Computed values

| crystal | symmetry | system | theory | remark | result | observed |
|---|---|---|---|---|---|---|
| Ra3CoScO6 | Aea2 | - | r2SCAN | - | largest atomic magnetic moment 2.57 μB; spontaneous magnetization 0.00 T; energy advantage of parallel spin alignment over the best alternative arrangement -117.6 meV per magnetic atom | - |
| ZnCN2 (zinc cyanamide) | I-42d | - | r2SCAN | - | V/N 13 Å³ per atom | volume = 13.16 Å³/atom (293 K, diffraction) |
| Nb3WC4 | Pm-3m | - | r2SCAN | - | net spin moment 0.0 μ_B/atom | - |
| 4H hexagonal silver | - | (0001) facet | r2SCAN | - | E_surf 0.9 J/m2 | Ag (Fm-3m): mean surface energy = 1.14 J/m² (crystal-vapour) |
| Zn-ZIF (2-F, 4-N, 5-N) | - | - | r²SCAN-D4 | - | bulk modulus B (isotropic strain) 11.1 GPa; ρ_calc 0.954 g/cc | - |
| Sn impurity in strained Si(001) under H (ε = +1%, Δμ_H = −0.38 eV) | - | - | LDA | - | surface formation energy 0.687 J/m2; distance in chemical potential to a phase boundary 0.17 eV; ΔE_seg -0.164 eV | - |
| InCo2Pr | Pmma | - | r2SCAN | 4f moments left out; the magnetic order is undecided | net spin moment 0.9 μ_B/atom | - |
| Co3CsO6 | P-31m | - | r²SCAN+U | - | largest atomic magnetic moment 1.05 μB; spontaneous magnetization 0.00 T; energy advantage of parallel spin alignment over the best alternative arrangement -18 meV per magnetic atom | - |
| monoclinic ScOF | P21/c | - | r2SCAN | - | E_form -4.1 eV per atom | - |
| ThVN3 | R3c | - | r2SCAN | - | E_form -1.5 eV per atom | - |
| Cd2HgF6 | I4/mmm | - | r²SCAN+rVV10 | or more | largest principal effective mass of holes 50 m0 | - |
| cubic CsSrCl3 | Pm-3m | - | GW (G0W0 from r²SCAN) | - | computed band-gap energy 8.2 eV | - |
| AlNaGe2O6 | C2 | - | r2SCAN | - | E_form -2.2 eV per atom | - |
| BaNH (barium imide) | Cmcm | (100) facet | r²SCAN+rVV10 | - | E_surf 0.4 J/m2 | - |
| Ni2Sr | Fd-3m | - | PBE | - | V/N 17 Å³ per atom | - |
| VCu4Sb | P4/mmm | - | r2SCAN | - | crystal density 8.76 g/cc; cohesive energy Ec 3.77 eV per atom; density of states at the Fermi energy 0.322 per eV per atom | - |